stannite-type SnCdCu2Se4(001) surface / r2SCAN+rVV10 / surface energy: 0.40 J/m2
Sc-Ni-Cu compound ScNiCu [Cmcm, No. 63] / r2SCAN / volume: 14.5 Å³/atom
lanthanum molybdenum oxide (LaMoO4) [P21/c, No. 14] / r2SCANh / volume: 13.3 Å³/atom
CaGe4O9 [C2] / r2SCAN+rVV10 / shear modulus: 55 GPa / Young's modulus: 144 GPa
barium selenide (BaSe3) [P-421m, No. 113] / r2SCAN / lattice thermal conductivity along a at 300 K by the Boltzmann equation in r2SCAN: 1.06 W/(m K) / lattice thermal conductivity along b at 300 K by the Boltzmann equation in r2SCAN: 1.06 W/(m K) / lattice thermal conductivity along c at 300 K by the Boltzmann equation in r2SCAN: 0.96 W/(m K) / free path beyond which half of the heat is carried at 300 K by the Boltzmann equation in r2SCAN: 13.6 nm / mean lattice thermal conductivity with one isotope of each element at 300 K by the Boltzmann equation in r2SCAN: 1.03 W/(m K) / share of the heat-carrying phonons' scattering that is by four-phonon collisions at 300 K by the Boltzmann equation in r2SCAN: 7.6 % [measured: thermal conductivity 1.07 W/(m K) (polycrystal, 295 K, total thermal conductivity of a semiconductor)]
RbSr(CO3)F [P-6m2] / r2SCAN / magnetic moment: 0.00 μB/atom
Ho2O2Se [P-3m1, No. 164] / HSE06+D3 / formation energy: -3.42 eV/atom
bismuth ruthenium oxide (Bi5Ru2O12) [C2/m, No. 12] / r2SCAN / volume: 14.4 Å³/atom
chalcopyrite ZnGeAs2 / HSE06 / formation energy: -0.23 eV/atom [measured: formation enthalpy -73.2 kJ/mol, or -0.19 eV/atom]
sodium gallium telluride (NaGaTe2) [I-42d, No. 122] / r2SCAN / density: 4.27 g/cm³ / cohesive energy: 2.83 eV/atom
AlScCO [P63mc, No. 186] / PBEsol, with HSE06's band energies / weighted hole mobility: 130 cm²/(V s) / hole mobility in the basal plane, where the crystal is tetragonal, trigonal or hexagonal: 77 cm²/(V s)
spinel Rh2ZnO4 / r2SCAN with the gap of HSE06, with independent particles / film's extinction coefficient k at 248 nm: 1.09 / film's refractive index n at 248 nm: 2.23